DFT results

Rh2Co3 (R-3m, #166) was studied in PBEsol, where its lowest optical phonon at the zone centre (negative if imaginary) equals 78.90 cm⁻¹.

The point defect Fe_Pt in a sheet of PtS2 (dopant: Fe, 25%) was studied in PBEsol (remark: doubtful), where its work function equals 5.9 eV.

the Mn2Pd3 (001) surface (I4/mmm, #139) (15.5-Å-thick slab) was studied in TM (remark: not the ground state; doubtful: it includes the strain energy of another functional's geometry), where its surface energy equals 1.8 J/m2.

The neutral point defect La_i in MgLaSb2 (P4/nmm, #129) (calculated in a cell of 64 atoms) was studied in PBEsol, where its density of states within about 0.4 eV of the Fermi level equals 0.478 states/eV per atom.

The (110) surface of Ti3W2Zn (P4/mmm) (6.7 Å film) was studied in HSE06, where its work function equals 4.7 eV.

Within rev-vdW-DF2, the neutral point defect H_i in BaCu2GeS4 (P3121, #152) (calculated in a cell of 24 atoms) (remark: doubtful: the moment doesn't fit the electron count, so bands are partly filled on this k-mesh) is found to have a net spin moment of the cell of 0.679 μB and a largest spin moment on one atom of 0.128 μB.

Ca2AgIn (Fm-3m, #225) was studied in MACE-MPA-0 (machine-learned potential), where its lowest optical phonon at the zone centre (negative if imaginary) equals 41.94 cm⁻¹.

Within HISS+SOC, the Cs2TlCl5 (100) surface (I4mm, #107) (19.3-Å-thick slab) is found to have an electron affinity of 4.4 eV.

The point defect In_Ga in SrAu2ZnGa (I-4m2, #119) (1/5 substitution) was studied in r2SCAN+SOC, where its substitution energy equals 0.1 eV.

Within SG4, the neutral point defect Vac_Sc in Sc4RuIr3 (I4/mmm, #139) (vs. pure elements, 32 atoms/cell) (remark: doubtful: it includes the strain energy of another functional's geometry) is found to have a formation energy of 5.5 eV.

Ca substituting for V in A15 V3Pd (Pm-3n) (1 in 24) was studied in r²SCAN, where its density of states within about 0.4 eV of the Fermi level equals 1.166 states/eV per atom.

The (110) surface of NpO2 (Fm-3m) (9.4 Å film) was studied in HISS, where its magnetic moment equals 1.0 μB/atom.

The neutral point defect Vac_Zn in ZnCo2O4 (Fd-3m, #227) (calculated in a cell of 28 atoms) was studied in DD-r2SCANH, where its theoretical widest gap near the Fermi level equals 1.712 eV, its theoretical gap between filled and empty levels equals 0.000 eV, its net spin moment of the cell equals 2 μB and its largest spin moment on one atom equals 0.227 μB. In experiments on ZnCo2O4 (Fd-3m), the optical gap is 2.26 eV (film, optical transmission).

Within r²SCAN, Be2Mg4TeSe2S3 (Cm, #8) is found to have an electron effective mass of 0.28 m_e.

Within HISS, a (010) film of MgOsO4 (about 13 Å thick ({110} on the underlying tetragonal axes), with Se for the outermost O) (remark: doubtful: this k-mesh is coarse for a metal) is found to have a work function of 5.8 eV.

Within HISS, the Sc2CuGa3 (11-20) surface (P3m1, #156) (8.4-Å-thick slab) is found to have a theoretical band gap of 0.0 eV.

The point defect Ag_Zn in 2H-ZnSe (1/18 substitution) was studied in rev-vdW-DF2 (remark: doubtful: it includes the strain energy of another functional's geometry), where its substitution energy equals 1.9 eV.

Within PBEsol, the Sr2RhZn (11-20) surface (R3m, #160) (6.5-Å-thick slab) is found to have a surface energy of 0.8 J/m2.

Within HSE06+D3, a sheet of Pt4S3Se5 (Pm) (1 layer) is found to have a cleavage energy of 0.3 J/m2.

Within PET-OMat-S (machine-learned potential), I substituting for Se (next to 4 Hg) in Hg3Zn5S5Se3 (P3m1) (1 in 9) is found to have a substitution energy of 0.2 eV.

Within PBEsol+D3(BJ), the (010) surface of Ga3Al2NP4 (Cm) (7.5 Å film) is found to have an ionization potential of 5.5 eV.

VCr (Fd-3m, #227) was studied in SevenNet-0 (machine-learned potential), where its formation energy equals -0.1 eV/atom.

Ba3Au2Ge4 (C2/m, #12) was studied in PBEsol, where its density of states within about 0.2 eV of the Fermi level equals 0.579 states/eV per atom, its shear modulus (Hill average) equals 29.12 GPa, its Young's modulus (Hill average) equals 73.75 GPa, its Poisson's ratio (Hill average) equals 0.266, its longitudinal speed of sound in a polycrystal equals 3.510 km/s and its transverse speed of sound in a polycrystal equals 1.981 km/s.

Within HSE06+D3(BJ), the point defect Bi_Te in Hf4S7Te (Pm, #6) (1/4 substitution) is found to have a theoretical gap between filled and empty levels of 0.000 eV.

Within HISS, In8Te2Se3S3 (Cm, #8) is found to have a theoretical band gap of 1.5 eV.

the NaReF6 (001) surface (Fm-3m, #225) (12.6-Å-thick slab) was studied in SevenNet-0 (machine-learned potential), where its surface energy equals 0.1 J/m2.

Within PBEsol, the CsMo3S3 (0001) surface (P63/m, #176) (11.0-Å-thick slab) is found to have a work function of 4.2 eV.

PbCO3 (R32, #155) was studied in PBEsol, where its volume equals 15 Å³/atom. Experimentally, PbCO3 (Pnma) has a volume of 13.54 Å³/atom (diffraction).

The neutral point defect Vac_Br (site 2 of 2) in KNaSr2Br6 (R3, #146) (calculated in a cell of 30 atoms) was studied in r²SCAN, where its net spin moment of the cell equals 1 μB and its largest spin moment on one atom equals 0.059 μB.

A (100) surface slab of BaAg2Ge2 (thickness ≈ 9 Å) was studied in r²SCAN (remark: doubtful), where its density of states within about 0.2 eV of the Fermi level equals 0.409 states/eV per atom.

PdPtNi2Si4 (Pm, #6) was studied in HSE06, where its bulk modulus equals 185 GPa.

The neutral point defect Sc_i in MgY3Sc3Se8 (R-3m, #166) (calculated in a cell of 30 atoms) was studied in r²SCAN, where its density of states within about 0.4 eV of the Fermi level equals 0.448 states/eV per atom.